Simulation summary

Q: What does MACE-MPA-0 (machine-learned potential) give for Pt3Zn3As2 in Pmm2?
A: The volume per atom is 16 Å^3/atom.

Task: estimate the MACE-MPA-0 (machine-learned potential) result for Mn₂HF in P4̄m2 (remark: doubtful: it relaxed to a cell whose proportions differ from the given one's by over 8%).
Answer: volume per atom 15 Å^3/atom

Q: What does DFT-PBE give for RhAl in P3m1?
A: The volume per atom is 15 Å^3/atom.

Q: What does PBE+D3(BJ) give for BiSbTe3 in R3m (+0.75% uniaxial strain along [1-100])?
A: The volume per atom is 33 Å^3/atom.

Q: What does SevenNet-l3i5 (machine-learned potential) give for TaWMo₂ in P2/m (-2% biaxial strain parallel to (001))?
A: The volume per atom is 16 Å^3/atom.

Q: What does GFN1-xTB (tight binding) give for W₂MoReS₈ in Pmm2 ([100] axis strained uniaxially by +0.75%) (remark: doubtful: it relaxed to a cell whose proportions differ from the given one's by over 8%)?
A: The volume per atom is 17 Å^3/atom.

Task: estimate the DFT-PBE result for Ta2PSbS2 in Cm.
Answer: volume per atom 20 Å^3/atom

Q: What does DFT (LDA) give for anti-K2NiF4-type Ca₄As₂O?
A: The volume per atom is 22 Å^3/atom.

Q: What does optB86b-vdW give for SnBi in Fm3̄m?
A: The volume per atom is 31 Å^3/atom.

Q: What does SevenNet-l3i5 (machine-learned potential) give for Cs₂AuInBr₆ in Fm3̄m (1.5 GPa)?
A: The volume per atom is 33 Å^3/atom.

Q: What does DFT-PBEsol give for D022 NbAl₃?
A: The volume per atom is 16 Å^3/atom.

Q: What does SCAN give for MgO in F4̄3m?
A: The volume per atom is 12 Å^3/atom.
Experimentally, MgO (Fm-3m) has a volume of 9.34 Å³/atom (296 K, diffraction).

Q: What does SevenNet-0 (machine-learned potential) give for NaLiSO in P3m1?
A: The volume per atom is 16 Å^3/atom.

Q: What does PET-OMat-S (machine-learned potential) give for Ag12Sn3Sb in Pmm2?
A: The volume per atom is 20 Å^3/atom.

Q: What does Stillinger-Weber (force field) give for zinc-blende CdTe in F-43m (-1.5% uniaxial strain along [111])?
A: The volume per atom is 34 Å^3/atom.
Measurements on unstrained CdTe (F-43m) find a volume of 34.01 Å³/atom (diffraction).

Q: What does MACE-MPA-0 (machine-learned potential) give for MnN in Fm3̄m (remark: not the ground state)?
A: The volume per atom is 9 Å^3/atom.